First-principles data

BEEF-vdW gives Pb3Sn3Se2Te4 [Pm] a cell volume per atom of 34.2 Å^3/atom.

r²SCAN gives GaAlPt2NiTi [Pmm2] (m/n superlattice, m = 2, n = 2) a cell volume per atom of 14.2 Å^3/atom.

MS0 predicts that Cr3Co [Pm-3n] has a cell volume per atom of 11.0 Å^3/atom.

HSE gives YNi2Si2 [P4/nmm] a cell volume per atom of 14.6 Å^3/atom. Experiment gives YNi2Si2 (I4/mmm) a volume of 14.97 Å³/atom (diffraction).

SevenNet-l3i5 (machine-learned potential) predicts that half-Heusler PtYbSb has a cell volume per atom of 24.2 Å^3/atom.

r²SCAN predicts that PbLi2PH [Cmcm] has a cell volume per atom of 16.3 Å^3/atom.

GGA-PBEsol predicts that layered hexagonal MoMgN2 has a cell volume per atom of 9.6 Å^3/atom. Measurements on it find a volume of 9.68 Å³/atom (298 K, diffraction).

PET-OMat-S (machine-learned potential) gives WMoTa2N2 [P4mm] (m/n superlattice, m = 1, n = 1) a cell volume per atom of 12.6 Å^3/atom.